With PET-OMat-S (machine-learned potential), we obtain for NiMn2S4 (C2/m) (remark: not the ground state) a G_Hill of 51.03 GPa, an E_VRH of 131.2 GPa, a Poisson's ratio from the Hill-averaged bulk and shear moduli of 0.286, a polycrystalline longitudinal sound velocity of 5.880 km/s, a polycrystalline transverse sound velocity of 3.221 km/s and a Debye temperature ΘD from the average sound velocity of 440.4 K. Calculations on BST50 (Imm2) with DFT-r2SCAN yield a calculated minimum direct energy gap of 2.389 eV. Experimentally, BaSrTi2O6 (alloy, Pm-3m) has a smallest direct gap of 3.96 eV (film, optical transmittance). With PET-OMat-S (machine-learned potential), we obtain for TaRh (P4/mmm) a G_Hill of 67.17 GPa, an E_VRH of 183.3 GPa, an elastic stiffness c11 of 341.0 GPa, an elastic stiffness c12 of 141.7 GPa, an elastic stiffness c13 of 185.3 GPa and an elastic stiffness c33 of 332.4 GPa. With r2SCAN+D3(BJ), we obtain for bismuth germanate (I4/mmm) (uniaxial strain ε = +3% along [110]) a median ħω of optical transitions of 7.014 eV, a strain energy per atom of 6.995 meV per atom and an applied uniaxial stress (σ > 0 for tension) of 6.373 GPa.